## AgIn₂Sb (space group P4/mmm)
BEEF-vdW results
volume: 28.5 Å³/atom

## RuPtRhAl (space group F4̄3m)
HSE06 results
volume: 14.0 Å³/atom

## Cd₂Al₂Te₄Se (space group P3̄m1)
vdW-DF-cx results
volume: 29.9 Å³/atom

## P₁₃C₂ (space group R3̄m)
HISS results
volume: 16.2 Å³/atom

## hexagonal La2O2S (space group P-3m1), -1% uniaxial strain along [1-100]
CHGNet 0.3.0 (machine-learned potential) results
volume: 19.8 Å³/atom
experiment: unstrained La2O2S (P-3m1): volume 19.70 Å³/atom (diffraction)

## lonsdaleite (C) (space group P6₃/mmc)
PBEsol results
volume: 5.6 Å³/atom
experiment: volume 5.56 Å³/atom (diffraction)

## Ta₂Ni₂Zn₃ (space group C2/m)
MACE-MPA-0 (machine-learned potential) results
volume: 14.3 Å³/atom

## CsTcCl₆ (space group R3̄m)
r2SCAN results
volume: 29.7 Å³/atom

## WPt₆Ti₅ (space group Cmmm)
PBEsol results
volume: 15.0 Å³/atom

## KLaAs (space group Imm2), under 6 GPa
PBEsol results
volume: 26.5 Å³/atom

## ordered Sr₀.₅Ca₀.₅Pt₂Sb₂ (space group P4mm), +1.5% biaxial strain parallel to (001)
PBEsol results
volume: 22.9 Å³/atom

## monoclinic Cu₂GeS₃
r2SCAN results
volume: 18.3 Å³/atom

## ordered Ga₀.₂Al₀.₈As (space group I4̄m2)
MACE-MPA-0 (machine-learned potential) results
volume: 23.4 Å³/atom

## Ta₄W₅ (space group I4/mmm)
LDA results
volume: 16.1 Å³/atom

## Sc₄SbTe₄ (space group C2/m), -1% uniaxial deformation along [001]
HISS results
volume: 27.6 Å³/atom

## TiVB₂ (space group Pmc2₁), under 15 GPa
BEEF-vdW results
volume: 9.3 Å³/atom